DFT results

| Compound | Symmetry | Case | Functional | Remark | Result | observed |
|---|---|---|---|---|---|---|
| trigonal GaScN2(11-20) surface | P3m1 | 5.1 Å film | DFT-PBE | - | ionization energy 4.4 eV | - |
| trigonal CdMgSe2(11-20) surface | P3m1 | 8.6 Å film | HSE06@PBE | - | calculated smallest direct gap 2.853 eV | - |
| orthorhombic MoNb | Cmmm | - | PET-OMAD-S (machine-learned potential) | - | volume 16 Å³/atom | - |
| rhombohedral SiC | R3m | Li(i)^{×}, under +2% of biaxial strain in the (111) plane, 54-atom cell, C-rich | DFT-PBEsol | doubtful | defect formation energy 1.5 eV | - |
| orthorhombic SnSiO4(010) surface | Cmmm | 12.9 Å film | DFT-PBE | - | ionization energy 7.2 eV | - |
| orthorhombic Al12WNbTa2 | Pmmm | V(Al)^{×} (site 6 of 6), 32-atom cell, from the pure elements | PET-OMat-S (machine-learned potential) | - | defect formation energy 1.9 eV | - |
| rhombohedral AsI3 | R-3 | - | PBE+D3(BJ) | - | shear modulus (Hill average) 9.48 GPa; Young's modulus (Hill average) 23.33 GPa; elastic constant C11 36.38 GPa; elastic constant C12 8.52 GPa; elastic constant C13 5.84 GPa; elastic constant C33 21.65 GPa | - |
| rhombohedral CdMgS2(11-20) surface | R3m | 8.1 Å film | r2SCAN+D4 | doubtful: it includes the strain energy of another functional's geometry | surface energy 0.6 J/m2 | - |
| mohite (SnCu2S3) | - | - | PET-OMAD-S (machine-learned potential) | - | volume 20 Å³/atom | volume = 20.06 Å³/atom (293 K, diffraction) |
| triclinic WRuNb2O8 | P-1 | - | DFT-PBE | - | mean distance from Ru to its 6 nearest neighbours 2.085 Å | - |
| SnO2 | - | sheet | PBE+D3(BJ) | - | electron affinity 6.1 eV | - |
| orthorhombic SnGe | Fmmm | V(Sn)^{×}, under +3% of biaxial strain in the (001) plane, 36-atom cell, Sn-rich | DFT-PBE | - | defect formation energy 0.8 eV | - |
| cubic Ga2IrLi | Fm-3m | Ge(Ga), 1 in 16 | DFT-r2SCAN | - | lattice constant a 6.035 Å; mean distance from the doped site to its 8 nearest neighbours 2.590 Å; change in volume per atom 0.257 % | - |
| tetragonal ZrSiS(100) surface | P4/nmm | 10.5 Å film | DFT (LDA) | - | surface energy 1.9 J/m2 | - |
| rhombohedral HfTi3CN3(11-20) surface | R3m | 4.6 Å film | PET-OMat-S (machine-learned potential) | - | surface energy 2.9 J/m2 | - |
| CoB | - | (100)-oriented film, about 8 Å thick | DFT (LDA) | - | calculated band gap 0.0 eV | - |
| B2 MgAu | Pm-3m | (110) surface, 11.5 Å film | DFT-PBEsol | - | surface energy 0.9 J/m2 | - |
| LaScSb2O6 | R3m | - | DFT-PBE | - | volume 18 Å³/atom | - |
| monoclinic NiPdSi2(001) surface | P21/m | 5.9 Å film | DFT-r2SCAN | - | density of states within about 0.2 eV of the Fermi level 0.509 states/eV per atom | - |
| trigonal Zn2STe(11-20) surface | P3m1 | 6.1 Å film | HSE06@PBE | - | electron affinity 3.2 eV | - |
| tetragonal BiIn(100) surface | P4/nmm | 7.3 Å film | DFT (LDA) | doubtful | density of states within about 0.2 eV of the Fermi level 0.513 states/eV per atom | - |
| trigonal Zn3BeS3Se | P3m1 | - | PET-OMat-S (machine-learned potential) | - | volume 20 Å³/atom | - |
| In4Te2SeS | P3m1 | neutral S-on-Se antisite, 32-atom cell, from the pure elements | MACE-MPA-0 (machine-learned potential) | doubtful: it includes the strain energy of another functional's geometry | defect formation energy 0.0 eV | - |
| α-TiCl3 | R-3 | Cd(Ti), 12.5% Cd | r2SCAN+D3(BJ) | - | net spin moment of the cell 6 μB; largest spin moment on one atom 0.735 μB | - |
| SnPtS3Se | P3m1 | under -0.8% of biaxial strain in the (0001) plane (on the ordered crystal's own axes) | DFT-PBE | - | calculated widest gap near the Fermi level 0.576 eV; calculated gap between filled and empty levels 0.576 eV | - |
| LaAuGe | P63mc | (11-20) surface, 9.0 Å film | WC | - | work function 3.2 eV | - |
| Ga8ZnPt | - | (010)-oriented film, about 12 Å thick (on the ordered crystal's own axes), with Al for the outermost Ga | PW91 | - | density of states within about 0.2 eV of the Fermi level 0.392 states/eV per atom | - |
| trigonal SnSi3(11-20) surface | P3m1 | 8.0 Å film, hydrogen-capped | HSEsol | - | electron affinity 3.1 eV | - |
| CaCdCl4 | C2/m | sheet, 1 layer | PBEsol+D3(BJ) | doubtful: it includes the strain energy of another functional's geometry | energy of formation -1.8 eV/atom | - |
| orthorhombic WHfO5 | Pmc21 | - | HSE06@PBE | - | calculated widest gap near the Fermi level 3.933 eV; calculated gap between filled and empty levels 3.933 eV | - |
| orthorhombic In2Sc3N5 | Immm | - | PET-OMAD-S (machine-learned potential) | - | bulk modulus 189 GPa | - |
| tetragonal IrLaSi3 | I4mm | - | optB88-vdW | - | density of states within about 0.4 eV of the Fermi level 0.322 states/eV per atom | - |